Calculated properties

Calculations on Tl₂MnSnTe₄ (thallium manganese tin telluride) [I4̄2m, no. 121] (biaxial ε_∥ = +2%, (001) plane) with HSE yield a computed band-gap energy of 1.18 eV.

Calculations on Ruddlesden-Popper Sr2HfO4 [I4/mmm] with GGA-PBEsol yield a computed band-gap energy of 3.61 eV.

With r2SCAN+rVV10, we obtain for Zr₄SiN₅ [R3̄m, no. 166] a computed band-gap energy of 0.00 eV.

With HISS, we obtain for Cu5Zn4Ga [P4/mmm] a computed band-gap energy of 0.00 eV.

Calculations on Li₂Ba₂BiSb (lithium barium bismuth antimonide) [Imma, no. 74] (biaxial ε_∥ = +2%, (001) plane) with GGA-PBEsol yield a computed band-gap energy of 0.22 eV.

With HSE, we obtain for IrMn intermetallic [P4/mmm, no. 123] (biaxial ε_∥ = +0.5%, (001) plane) a computed band-gap energy of 0.00 eV.

With OFR2, we obtain for Li₂BaCrO₄ (lithium barium chromium oxide) [I4̄2m, no. 121] a computed band-gap energy of 1.26 eV.

Calculations on C₈H₁₈N₂O₄ [C2/m, no. 12] (under 4 GPa pressure) with sX-LDA yield a computed band-gap energy of 6.33 eV.

With r²SCAN, we obtain for body-centered cubic elemental silver (under 2.5 GPa pressure) a computed band-gap energy of 0.00 eV. Measurements on Ag (Fm-3m) at ambient pressure find a band gap of 0 eV (a metal, no gap).

Calculations on Fe₃Co₃Pt₂ intermetallic [Fmmm, no. 69] with HSE yield a computed band-gap energy of 0.00 eV.

With HSE, we obtain for Hf3Ti2Se9Te [P3m1] (at 1.5 GPa) a computed band-gap energy of 0.00 eV.

With r²SCAN, we obtain for TiTa₂Ge₆ (titanium tantalum germanide) [C222, no. 21] (+2.4% strain applied along the [001] axis) a computed band-gap energy of 0.00 eV.

Calculations on Sn₂Ta₂SSe₇ [P3m1, no. 156] (biaxial ε_∥ = -1.6%, (0001) plane) with LDA yield a computed band-gap energy of 0.00 eV.

With GW (G0W0 from PBEsol), we obtain for BaSr3O8 [Pmm2] a computed band-gap energy of 4.80 eV.

With MS1, we obtain for La₂Al₄Si₄ON [P4/mmm, no. 123] a computed band-gap energy of 0.00 eV.

Calculations on Cu₅Al₇ intermetallic [Amm2, no. 38] with HSE12 yield a computed band-gap energy of 0.00 eV.